DFT results

We ran DFT (PBEsol) on Cd₅SSeTe₃ (R3m) and found that its bulk modulus K is 45 GPa.
When Mn₂P (P4/nmm) is calculated with SevenNet-l3i5 (machine-learned potential) (remark: not the ground state), the volume is 11.3 A^3/atom. In the lab, Mn2P (P-62m) shows a volume of 12.26 Å³/atom (diffraction).
When AgMnO2 (C2/m) is calculated with DFT-LDA (remark: not the ground state), the magnetic moment per atom is 0.98 μB per atom.
When AsScSe₃ (P2₁/m) is calculated with DFT (r2SCAN) (remark: doubtful), the conduction-band effective mass is 0.20 m0.
We ran r²SCAN-L on LiYTe2 (R-3m) and found that its conduction-band effective mass is 0.43 m0.
We ran hybrid DFT (HSE06) on Li₂Pd₃Zn (P4/mmm) and found that its average DOS within approximately ±0.2 eV of the Fermi level is 0.171 states/eV per atom, its G_Hill is 47.29 GPa, its modulus of elasticity (Hill average) is 120.9 GPa, its C11 is 138.4 GPa, its C12 is 70.58 GPa and its C13 is 65.57 GPa.
When MnAu2Ga (Fm-3m) is calculated with DFT (r2SCAN), the magnetic moment per atom is 1.04 μB per atom.
When CsRb2BiF6 (R3) (+0.5% biaxial strain in the (0001) plane) is calculated with r²SCAN+SOC, the volume is 23.3 A^3/atom.
When HfNiS₄Zr (Cm) is calculated with N12, the polycrystalline transverse sound velocity is 2.766 km/s and the Debye temperature from elastic wave velocities is 347.4 K.
When Cu₃V (Fm-3m) is calculated with hybrid DFT (HSE06) (remark: without LO-TO splitting), the top zone-centre optical mode is 264 cm^-1.
When AlF₄Ga₂InO₄ (Amm2) is calculated with HISS+SOC, the conduction-band effective mass is 0.38 m0.
We ran DFT (r2SCAN) on MgZnO2 (P-3m1) (+0.5% uniaxial strain along [0001]) and found that its ΔE vs. the undeformed cell is 0.208 meV/atom and its uniaxial stress σ (positive in tension) is 1.498 GPa.